First-principles data

When NbMnRuIr (F-43m) is calculated with r2SCAN meta-GGA, the net spin moment is 1.22 Bohr magnetons per atom. When Ni3Sn-type Ni3In (-0.8% uniaxial strain along [1-100]) is calculated with rev-vdW-DF2, the net spin moment is 0.13 Bohr magnetons per atom. We ran HSE06 hybrid DFT on Hg3Mn3Se4Te2 (P3m1) (remark: not the ground state) and found that its net spin moment is 1.25 Bohr magnetons per atom. When ErSeF (P4/nmm) (on the lattice of ErSF) is calculated with HSE06 hybrid DFT, the net spin moment is 0.97 Bohr magnetons per atom. When WFe4 (I4/mmm) is calculated with TM, the net spin moment is 1.71 Bohr magnetons per atom. When ErCu4Zn (F-43m) (on the lattice of ScCu4Zn) is calculated with PBEsol+SOC, the net spin moment is 0.41 Bohr magnetons per atom. We ran HSE06 hybrid DFT on Nd2AuZnSi2 (P-6m2) (at 6 GPa) (remark: doubtful: the run may have ended in a false, metastable or unconverged electronic or spin state) and found that its net spin moment is 1.22 Bohr magnetons per atom. When Ba2CrSbSO5 (I4mm) is calculated with DFT (PBEsol), the net spin moment is 0.30 Bohr magnetons per atom. When Mn3CdN (Pm-3m) is calculated with HSE06 hybrid DFT (remark: not the ground state), the net spin moment is 2.40 Bohr magnetons per atom. We ran TM on CeTaSbO (P4/nmm) and found that its net spin moment is 0.17 Bohr magnetons per atom. We ran r2SCAN meta-GGA on LiMnSb (P4/nmm) (remark: not the ground state) and found that its net spin moment is 1.64 Bohr magnetons per atom. When CaMnSi2O6 (R-3) (-1% uniaxial strain along [11-20]) is calculated with HSE06 hybrid DFT, the net spin moment is 0.50 Bohr magnetons per atom. We ran HSE12s on Gd3HfO (P-4m2) and found that its net spin moment is 0.00 Bohr magnetons per atom. When K2CoF2Br2 (C2/m) (-1% biaxial strain in the (001) plane) is calculated with DFT (PBEsol) (remark: doubtful: the cell isn't fully relaxed), the net spin moment is 0.43 Bohr magnetons per atom. When WVS2Se2 (P3m1) is calculated with r²SCAN+D3(BJ), the net spin moment is 0.16 Bohr magnetons per atom. We ran DFT (PBEsol) on Fe3PtB2 (Fmm2) (on the lattice of Fe3NiB2) and found that its net spin moment is 0.89 Bohr magnetons per atom. When VWCo2Sb2 (P-4m2) is calculated with r2SCAN meta-GGA, the net spin moment is 0.50 Bohr magnetons per atom. We ran r²SCAN0 on CaRuO4 (I41/a) (+0.5% biaxial strain in the (001) plane) and found that its net spin moment is 0.00 Bohr magnetons per atom. When Mn2W (I4/mmm) is calculated with r²SCAN+rVV10, the net spin moment is 1.58 Bohr magnetons per atom. When MoSeTe (P-3m1) (on the lattice of ZrSeTe) is calculated with DFT-LDA, the net spin moment is 0.00 Bohr magnetons per atom. We ran DFT (PBEsol) on Mg2Sc2MoWO8 (C2/m) (remark: not the ground state; doubtful: a reported test of magnetic order or of stability may not show what is said of it) and found that its net spin moment is 0.00 Bohr magnetons per atom. When FeCo2Ga (Fm-3m) is calculated with TPSS, the net spin moment is 1.25 Bohr magnetons per atom. When FeCo2Ga (Fm-3m) is measured, the saturation moment per atom is 1.3 μB (low temperature compared to Tc, SQUID magnetometry). When BaCu3O4 (Cmmm) (+4.5% uniaxial strain along [001]) is calculated with HSE06 hybrid DFT (remark: doubtful), the net spin moment is 0.12 Bohr magnetons per atom. When MoCo (P4/mmm) (on the lattice of MoIr) is calculated with DFT (PBEsol), the net spin moment is 0.00 Bohr magnetons per atom. We ran TASK on DyMn2O6 (P-31m) and found that its net spin moment is 0.00 Bohr magnetons per atom. We ran DFT (PBEsol) on Zr2TiAuN (P4/mmm) (on the lattice of Zr2VAuN) and found that its net spin moment is 0.13 Bohr magnetons per atom. We ran r²SCAN+rVV10 on corundum-type vanadium sesquioxide (+1.6% uniaxial strain along [0001]) and found that its net spin moment is 0.80 Bohr magnetons per atom. When Ni3Pd (Pm-3m) (on the lattice of Ni3Fe) is calculated with HSE06 hybrid DFT, the net spin moment is 0.68 Bohr magnetons per atom. In the lab, unstrained Ni0.75Pd0.25 (alloy, Fm-3m) shows a saturation moment per atom of 0.59 μB. When FeAl (Pm-3m) is calculated with rSCAN, the net spin moment is 0.40 Bohr magnetons per atom. We ran r2SCAN meta-GGA on Ni6AlSi (P4/mmm) and found that its net spin moment is 0.15 Bohr magnetons per atom. When SrMnGe (P4/nmm) (+1% uniaxial strain along [001]) is calculated with DFT (PBEsol), the net spin moment is 0.73 Bohr magnetons per atom. When CoVO3 (Cmcm) is calculated with DFT (PBEsol) (remark: doubtful), the net spin moment is 0.40 Bohr magnetons per atom.